DFT results

At the PW91 level, a (10-11) slab of In (R-3m, no. 166) (14.4 Å thin film) shows a computed band gap of 0.00 eV. In experiments on bulk In (I4/mmm), the band gap is 0 eV (a metal, no gap).

At the r2SCAN+D3(BJ) level, Al4Ga2P3Sb3 (Pm, no. 6) shows a computed band gap of 0.67 eV.

At the PBE0@PBE level, the (110) surface of zinc-blende GaN (F-43m) (6.4 Å film) shows a computed band gap of 3.34 eV. In experiments on bulk GaN (zincblende, F-43m), the band gap is 3.3 eV (0 K).

At the PBE0@PBE level, a (1 1 0) slab of zinc-blende CdS (6.2 Å thin film) shows a computed band gap of 3.43 eV. When bulk CdS (sphalerite, F-43m) is measured, the band gap is 2.42 eV (298 K).

At the PBE0@PBE level, ordered In0.5Al0.5P0.5As0.5 (Pmm2, no. 25) shows a computed band gap of 2.41 eV.

At the LDA level, a 2D form of ordered GaTe0.5Se0.5 (P3m1, no. 156) (thickness of 2 layers) shows a computed band gap of 0.86 eV. In experiments on GaTe0.5Se0.5 (alloy, monoclinic, C2/m), the band gap is 1.8 eV (nanostructure, photoluminescence).

According to PW91, a (1 0 0) slab of ordered Zr0.5Ti0.5Si0.5Ge0.5 (P2_1/m, no. 11) (9.7 Å thin film) has a computed band gap of 0.00 eV.

At the r2SCAN+rVV10 level, a slab model of the (110) surface of Ga2IrLi (~8 Å thick, outermost Li replaced by Ag) shows a computed band gap of 0.00 eV.

According to r2SCAN+rVV10, a 2D form of rucklidgeite (Bi2PbTe4) (R-3m, no. 166) (thickness of 2 layers) has a computed band gap of 0.81 eV. Measurements on Bi2PbTe4 (R-3m) find a band gap of 0.23 eV (an indirect gap, at 17 K, by angle-resolved photoemission, on a single crystal).

According to LDA, ZrSiO4 (I4_1/amd, no. 141) has a computed band gap of 4.83 eV. In the lab, it shows a band gap of 6.5 eV (body-centred tetragonal, approximate).

At the HSE06@PBE level, a 2D form of 2H-WS2 (thickness of 3 layers) shows a computed band gap of 1.73 eV. When WS2 (2H monolayer, P63/mmc) is measured, the optical gap is 2.02 eV (monolayer, film, 80 K, photoluminescence).

According to PBEsol, ZnCd2WN4 (Pc) has a computed band gap of 1.45 eV.

At the PBEsol level, Ge6Se7S5 (P1, no. 1) shows a computed band gap of 1.68 eV.

At the PBE level, ordered Ge0.5Sn0.25Si0.25O2 (P1, no. 1) shows a computed band gap of 3.00 eV.

At the r²SCAN level, InAg3 (C2/m, no. 12) shows a computed band gap of 0.00 eV.

At the HSE06@PBE level, a 2D form of ordered GeSe0.5Te0.5 (P2_1/m, no. 11) (1-layer) shows a computed band gap of 1.43 eV.